RPBE run on cubic NbC finished: cell parameter a = 4.504 Å; vs measured: a = 4.47 Å (fcc, 298 K)
DFT (PBEsol) run on AlH3 (R-3c) finished: cell parameter a = 4.342 Å, c-axis lattice parameter = 11.778 Å; vs measured: a = 4.449, c = 11.804 Å (powder)